{"formula": "orthorhombic HFeS2", "sg": "Pnnm", "xc": "LDA", "atomic volume [Å³/atom]": 11.1}
{"formula": "orthorhombic IrNiSi2", "sg": "Pmn21", "xc": "PBEsol", "atomic volume [Å³/atom]": 13.2}
{"formula": "tetragonal Pb2SnTiO6", "sg": "P4/mmm", "xc": "PBE", "enthalpy of formation [eV/atom]": -1.85}
{"formula": "triclinic NaLiLa2Hf4O12", "sg": "P1", "xc": "MACE-MPA-0 (machine-learned potential)", "incompressibility [GPa]": 145}
{"formula": "θ-TaN", "case": "biaxially strained by +0.5% in the (0001) plane", "xc": "PBE", "atomic volume [Å³/atom]": 11.0, "lab value": "unstrained TaN (P-6m2): volume = 10.78 Å³/atom (diffraction)"}
{"formula": "tetragonal GeSb2S4", "sg": "I-4m2", "xc": "LDA", "enthalpy of formation [eV/atom]": -0.32}
{"formula": "PdCo2", "sg": "P-3m1", "xc": "PBEsol", "theoretical energy band gap [eV]": 0.00}
{"formula": "orthorhombic RuPtCu2Al8", "sg": "C222", "case": "biaxially strained by -0.75% in the (001) plane", "xc": "LDA", "density of states within about 0.4 eV of the Fermi energy [states/eV per atom]": 0.415, "E(ε) − E(0) [meV/atom]": 0.962, "average in-plane normal stress (+ tensile, − compressive) [GPa]": -1.722}
{"formula": "NbWS2Se2", "case": "sheet, +1.5% biaxial strain in its plane", "xc": "GFN1-xTB (tight binding)", "density of states within about 0.2 eV of the Fermi energy [states/eV per atom]": 0.781, "E(ε) − E(0) [meV/atom]": 4.168, "mean in-plane stress (σxx + σyy)/2 (negative in compression) [N/m]": 1.224}
{"formula": "trigonal Sr2TiMnTe6", "sg": "P-3m1", "xc": "PBE", "net spin moment [Bohr magnetons per atom]": 0.33}
{"formula": "monoclinic In3Ga2AlP6", "sg": "Cm", "xc": "MACE-MPA-0 (machine-learned potential)", "θD^el [K]": 345.0}
{"formula": "rhombohedral GaAl2B2N5", "sg": "R3m", "case": "uniaxial [0001] strain of -2.4%", "xc": "PBE", "⟨ε⊥⟩ [%]": 0.450}
{"formula": "rhombohedral Ga5PAs4", "sg": "R3m", "case": "biaxially strained by +0.5% in the (0001) plane", "xc": "PBE", "E(ε) − E(0) [meV/atom]": 0.437, "average in-plane normal stress (+ tensile, − compressive) [GPa]": 0.739}
{"formula": "YRu3Al2", "sg": "P6/mmm", "xc": "revPBE", "density of states within about 0.2 eV of the Fermi energy [states/eV per atom]": 1.182}
{"formula": "trigonal NiPtAsI", "sg": "P3m1", "xc": "PBE", "atomic volume [Å³/atom]": 20.2}
{"formula": "rock-salt ScAs", "sg": "Fm-3m", "xc": "PBE", "a-axis lattice constant [angstrom]": 5.488, "crystallographic density Dx [g/cm³]": 4.817, "avg. NN distance rNN [angstrom]": 2.744, "minimum distance from As to its nearest neighbors [angstrom]": 2.744, "longest As bond length in the first coordination shell [angstrom]": 2.744, "lab value": "a = 5.49 Å (rock-salt)"}
{"formula": "rhombohedral Ba2Ca2GdGe9", "sg": "R3m", "xc": "PBE+U", "atomic volume [Å³/atom]": 24.3}
{"formula": "Ru4GeSi", "sg": "P-6m2", "xc": "CHGNet 0.3.0 (machine-learned potential)", "atomic volume [Å³/atom]": 13.7}
{"formula": "hexagonal SiSn", "sg": "P63mc", "xc": "PET-OMat-S (machine-learned potential)", "Hill shear modulus [GPa]": 34.72, "aggregate Young's modulus Y (VRH) [GPa]": 85.41, "C11 [GPa]": 100.7, "C12 [GPa]": 34.88, "C13 [GPa]": 19.48, "C33 [GPa]": 125.5}
{"formula": "trigonal Ga2TeSe", "sg": "P3m1", "case": "biaxially strained by +0.8% in the (0001) plane", "xc": "PBE+D3(BJ)", "frequency of the lowest Γ-point optical mode (negative values denote imaginary frequencies) [cm-1]": 21.28}
{"formula": "β-SrSi2", "sg": "I41/amd", "case": "biaxially strained by -0.75% in the (001) plane", "xc": "PET-OMAD-S (machine-learned potential)", "atomic volume [Å³/atom]": 21.8, "lab value": "unstrained SrSi2 (I41/amd): volume = 22.63 Å³/atom (diffraction)"}
{"formula": "rhombohedral MgCN2", "sg": "R-3m", "xc": "MACE-MPA-0 (machine-learned potential)", "remark": "without LO-TO splitting", "highest-frequency Γ mode without LO–TO splitting [cm-1]": 2101}
{"formula": "wurtzite ZnO", "xc": "Tersoff (force field)", "atomic volume [Å³/atom]": 11.8, "lab value": "volume = 11.90 Å³/atom (298 K, diffraction)"}
{"formula": "TaW2CN2", "sg": "P-6m2", "xc": "LDA", "theoretical energy band gap [eV]": 0.00}
{"formula": "Rb2FCl", "sg": "P4/mmm", "xc": "PBE", "me* [m₀]": 0.47}
{"formula": "rhombohedral BeAu4O6", "sg": "R-3m", "case": "lattice parameters set to BeCu4O6 values", "xc": "rSCAN", "remark": "doubtful", "density of states within about 0.4 eV of the Fermi energy [states/eV per atom]": 0.363}
{"formula": "Ta4ZrN5", "sg": "P-6m2", "case": "on the lattice of Ta4NbN5", "xc": "r2SCAN", "density of states within about 0.2 eV of the Fermi energy [states/eV per atom]": 0.197}
{"formula": "hexagonal Hf6MoGa2", "sg": "P-62m", "xc": "PET-OMat-S (machine-learned potential)", "C44 [GPa]": 66.43, "isotropic Poisson ratio (VRH)": 0.382, "vL (polycrystal) [km s⁻¹]": 3.538, "vt (polycrystal) [km s⁻¹]": 1.545, "θD^el [K]": 190.6}
{"formula": "monoclinic Li2CO3", "case": "biaxially strained by -1.5% in the (100) plane", "xc": "PBE", "atomic volume [Å³/atom]": 9.9, "lab value": "unstrained Li2CO3 (C2/c): volume = 9.73 Å³/atom (diffraction)"}
{"formula": "tetragonal SrSiN2", "sg": "P4/nmm", "xc": "optB88-vdW", "enthalpy of formation [eV/atom]": -1.07}
{"formula": "MgO", "sg": "Fm-3m", "case": "+2.4% biaxial strain in the (001) plane", "xc": "SCAN", "theoretical Eg (direct) [eV]": 5.308, "lab value": "unstrained MgO (rock salt, Fm-3m): band gap = 7.7 eV"}
{"formula": "wurtzite LiCl", "case": "[0001], [11-20] shear strain component = +3%", "xc": "PBEsol", "remark": "without LO-TO splitting", "highest-frequency Γ mode without LO–TO splitting [cm-1]": 374, "lab value": "LiCl (Fm-3m): highest zone-centre phonon = 201 cm⁻¹ (film, far-infrared transmission)"}